Simulation summary

- Mo2SSe2Te, Br substituting for S in a sheet, 16.7% Br: HSE06 (remark: doubtful: the cells may be in different spin or electronic states, so their differences needn't come from the stated change) calculated max. energy gap near E<sub>F</sub> 1.546 eV, calculated E<sub>gap</sub> (HOMO-LUMO) 0.000 eV
- ScInO3 (R3), neutral In vacancy (site 2 of 2), 40-atom cell: HSE06 calculated max. energy gap near E<sub>F</sub> 2.330 eV, calculated E<sub>gap</sub> (HOMO-LUMO) 2.068 eV, total spin magnetic moment of the cell 3 μ_B, largest local magnetic moment (spin contribution) 0.831 μ_B
- Ag<sub>2</sub>TeI<sub>6</sub>, Sb<sub>Te</sub> defect in a sheet, sublattice concentration 1/4: r2SCAN calculated max. energy gap near E<sub>F</sub> 1.677 eV, calculated E<sub>gap</sub> (HOMO-LUMO) 0.000 eV
- monoclinic gallium(III) selenide, Ca<sub>Ga</sub> defect (site 2 of 2), sublattice concentration 1/20: r2SCAN (remark: doubtful) calculated max. energy gap near E<sub>F</sub> 1.028 eV; vs lab value: undoped Ga2Se3 (β, Cc): band gap = 1.98 eV (300 K, electrical)
- beryllium cadmium zinc selenide Be<sub>2</sub>CdZn<sub>2</sub>Se<sub>5</sub> (R3m, No. 160): r2SCAN calculated max. energy gap near E<sub>F</sub> 1.958 eV, calculated E<sub>gap</sub> (HOMO-LUMO) 1.958 eV
- ScTl2BiS4 (P2/m), neutral H interstitial, 32-atom cell: PBEsol calculated max. energy gap near E<sub>F</sub> 0.493 eV, calculated E<sub>gap</sub> (HOMO-LUMO) 0.000 eV
- chalcopyrite As2SiZn, Br substituting for As, 1 in 16: LDA (remark: doubtful) calculated max. energy gap near E<sub>F</sub> 0.310 eV; vs lab value: undoped As2SiZn (I-42d): band gap = 1.7 eV
- CuHfNS (R-3m, No. 166), I<sub>S</sub> defect, sublattice concentration 1/8: r2SCAN calculated max. energy gap near E<sub>F</sub> 0.710 eV, calculated E<sub>gap</sub> (HOMO-LUMO) 0.000 eV
- Ge<sub>2</sub>SSe<sub>3</sub> (Cm, No. 8): rVV10 calculated max. energy gap near E<sub>F</sub> 0.624 eV, calculated E<sub>gap</sub> (HOMO-LUMO) 0.624 eV
- cubic tin(II) telluride, Hf<sub>Sn</sub> defect, sublattice concentration 1/16: PBEsol calculated max. energy gap near E<sub>F</sub> 0.304 eV, calculated E<sub>gap</sub> (HOMO-LUMO) 0.000 eV; vs lab value: undoped SnTe (Fm-3m): band gap = 0.2 eV
- yttrium oxytelluride (I4/mmm, No. 139), H<sub>i</sub><sup>×</sup> defect, 25-atom supercell: HSE06 calculated max. energy gap near E<sub>F</sub> 2.209 eV, calculated E<sub>gap</sub> (HOMO-LUMO) 0.000 eV
- cesium octahydrotriborate (Cmcm, No. 63), V<sub>H</sub><sup>×</sup> defect (site 2 of 3), 72-atom supercell: LDA calculated max. energy gap near E<sub>F</sub> 3.091 eV, calculated E<sub>gap</sub> (HOMO-LUMO) 0.657 eV